{"compound": "Y2CoGe3", "space_group": "Cm", "method": "r2SCAN", "yttrium 4d density of states at the Fermi energy per eV per yttrium atom": 0.57, "cobalt 3d density of states at the Fermi energy per eV per cobalt atom": 0.81, "germanium 4s density of states at the Fermi energy per eV per germanium atom": 0.035, "germanium 4p density of states at the Fermi energy per eV per germanium atom": 0.24}
{"compound": "ordered Mg2In2.5Ga0.5", "space_group": "P-1", "method": "r2SCAN", "stiffness coefficient c44 [GPa]": 15.8, "stiffness coefficient c55 [GPa]": 16.0, "stiffness coefficient c66 [GPa]": 18.9, "stiffness coefficient c14 [GPa]": -3.0, "stiffness coefficient c15 [GPa]": -2.1, "stiffness coefficient c16 [GPa]": 3.6}
{"compound": "Cs2RbOCl", "space_group": "Cmcm", "method": "r²SCAN+rVV10", "electric field gradient (EFG) Vzz at chlorine nuclei [×10²¹ V/m²]": 1.05, "chlorine electric field gradient (EFG) asymmetry parameter": 0.61, "magnitude of the Cl quadrupole coupling constant [MHz]": 2.07, "highest-frequency Cl NQR line [MHz]": 1.10}
{"compound": "Cd2UO5", "space_group": "C2/c", "method": "r²SCAN shifted to the HSE06 gap", "direct-transition absorption onset at α = 1 × 10⁴ cm⁻¹ [eV]": 4.15, "theoretical optical absorption onset relative to Eg [eV]": 0.23, "direct-transition absorption onset at α = 10 × 10⁴ cm⁻¹ [eV]": 4.72, "absorption coefficient at 589 nm from direct transitions [per μm]": 0.00, "maximum theoretical PV efficiency for a 0.5-micrometer-thick absorber (direct absorption only) [%]": 0.0}
{"compound": "MgCd3(CO3)4", "space_group": "R-3", "method": "r2SCAN", "NN C–O separation [Å]": 1.28, "NN Mg–O separation [Å]": 2.09, "NN Cd–O separation [Å]": 2.29}
{"compound": "In3S4", "space_group": "Fd-3m", "method": "r2SCAN", "electric field gradient (EFG) Vzz at sulfur nuclei [×10²¹ V/m²]": 6.43, "sulfur electric field gradient (EFG) asymmetry parameter": 0.00, "magnitude of the S quadrupole coupling constant [MHz]": 10.8, "highest-frequency S NQR line [MHz]": 5.39}
{"compound": "Ni2Si", "space_group": "Pnma", "experiment": "volume 10.87 Å³/atom (diffraction)", "method": "r2SCAN", "mean atomic volume [Å³/atom]": 10.7}
{"compound": "TiSiTe3", "space_group": "R-3", "method": "r²SCAN+rVV10", "mean energy of the filled tellurium 5p states measured from the valence band edge [eV]": -2.77}
{"compound": "K2PdSb2", "space_group": "Cmcm", "method": "HSE06", "theoretical lowest direct bandgap [eV]": 1.44, "theoretical Eg (with SOC) [eV]": 1.20, "theoretical direct band gap with SOC [eV]": 1.42}
{"compound": "Sc8Ag", "space_group": "I4/mmm", "method": "r2SCAN", "dip position in the reflection spectrum [nm]": 410, "reflectance at the dip [%]": 37}
{"compound": "Cr4V2O9", "space_group": "P-3c1", "method": "r²SCAN+U", "net magnetic moment μ [μB per atom]": 0.00}
{"compound": "TiCuGa", "space_group": "Imma", "method": "r2SCAN", "imaginary dielectric function ε2 (interband only) at 3 eV": 11, "imaginary dielectric function ε2 (interband only) at 5 eV": 13}
{"compound": "TiNi3Zn2", "space_group": "P4/mmm", "method": "r2SCAN", "imaginary dielectric function ε2 (interband only) at 0.5 eV": 58, "imaginary dielectric function ε2 (interband only) at 0.75 eV": 56, "imaginary dielectric function ε2 (interband only) at 1 eV": 38, "imaginary dielectric function ε2 (interband only) at 1.25 eV": 29, "imaginary dielectric function ε2 (interband only) at 1.5 eV": 25, "imaginary dielectric function ε2 (interband only) at 2 eV": 17}
{"compound": "La2Pt3GaSn4", "space_group": "P-4m2", "method": "r2SCAN", "mean atomic volume [Å³/atom]": 23.0}
{"compound": "hexagonal CoS", "method": "r2SCAN", "normalized volume derivative of the magnetic moment, (V/M)(dM/dV)": 2.77, "inverse volume compressibility [GPa]": 107}
{"compound": "Sr5Ca5Bi6", "space_group": "Amm2", "method": "r²SCAN+rVV10", "electron count per formula unit in the interstitial region": 0.61}
{"compound": "CaYAg6", "space_group": "C2/m", "method": "r2SCAN", "absorption cross section per particle volume (C_abs/V) for a small sphere immersed in water, 400 to 700 nm [μm²/μm³]": 34, "absorption cross section per particle volume (C_abs/V) for a small sphere immersed in water, 700 to 1350 nm [μm²/μm³]": 4.8}
{"compound": "Tl3La3NpS8", "space_group": "R-3m", "method": "r²SCAN+rVV10", "electron DOS effective mass [m_0]": 8.1, "300 K effective density of conduction-band states NC [cm^-3]": 5.8e+20, "energy offset of the next same-spin conduction band [eV]": 0.00, "hole effective mass mp* [m_0]": 0.88, "hole DOS mass mdh [m_0]": 1.6, "effective density of states in the valence band at room temperature [cm^-3]": 4.9e+19}
{"compound": "Ba2InZrTe5", "space_group": "Cmc21", "method": "r²SCAN+rVV10", "average Ba Bader charge [e]": 1.41, "average In Bader charge [e]": 0.78, "average Zr Bader charge [e]": 1.62, "average Te Bader charge [e]": -1.04}
{"compound": "KSrVF6", "space_group": "P-31c", "method": "r²SCAN+U", "net magnetic moment μ [μB per atom]": 0.22}
{"compound": "LaAl2Ge2", "space_group": "I4/mmm", "method": "r2SCAN", "NN Al–Ge separation [Å]": 2.58, "NN La–Ge separation [Å]": 3.26}
{"compound": "Li3Er2ScSe6", "space_group": "C2/m", "method": "HSE06", "remark": "4f levels left out", "theoretical lowest direct bandgap [eV]": 2.88}
{"compound": "Zr2PdIn", "space_group": "P4/mmm", "method": "r2SCAN", "optical dielectric constant (real part, 633 nm)": -1.3, "imaginary part of the dielectric function at 633 nm": 16}
{"compound": "Cs2GeOSeS", "space_group": "C2/m", "method": "r²SCAN+rVV10", "enthalpy of formation [eV per atom]": -1.41}